Calculated properties

BiInSe3, neutral In antisite on the Bi site in a sheet, 35-atom supercell by GGA-PBEsol → distance between the outermost atomic planes 6.648 Å, average outward displacement of the defect's nearest neighbors -0.140 Å, maximum host-atom displacement 0.143 Å
ordered WSe1.5Te0.5 (C2/m, No. 12) by rev-vdW-DF2 → average interlayer distance d 6.717 Å
Hf2TiSnS8 (Cm, No. 8), 2D sheet, number of layers: 1 by PBE+D3(BJ) → mean nearest-neighbour distance 2.493 Å, distance between the outermost atomic planes 3.117 Å, cell parameter a 3.571 Å, b-axis length 12.43 Å
β-Ga2O3 (001), 22.6 Å thin film by HSE06@PBE → ionization potential 8.12 eV
ordered Hf0.5Zr0.25Ti0.25N (P2/m, No. 10) by GGA-PBE → density of states within about 0.4 eV of the Fermi energy 0.394 states/eV per atom
TiSnS2Se2 (Pm), sheet, 2 layers by DFT-LDA → density of states within about 0.2 eV of the Fermi energy 0.205 states/eV per atom
NaLi3C2O6 (C2/m) by GGA-PBE → average volume per atom 11.5 Å³ per atom
BaZn2As2, film, in (101) orientation,, ca. 8 Å thick, in the ordered crystal's own setting by GGA-PBE → electron affinity 3.79 eV
Li2MnV3O8 (R3, No. 146) by GGA-PBE → maximum site-projected spin moment 4.135 μB
SnSi2 (Cm, No. 8), In atom occupying a Sn lattice site (site 3 of 4), on 1 of 12 sublattice sites by GGA-PBE (remark: doubtful: it includes the strain energy of another functional's geometry) → ΔE_sub 0.28 eV
Pt2Mo-type VNi2 by GGA-PBE (remark: doubtful: it includes the strain energy of another functional's geometry) → formation enthalpy -0.23 eV/atom
chalcopyrite CdSnAs2 by PBEsol+D3(BJ) → calculated bandgap 0.00 eV [experimental value: band gap 0.26 eV]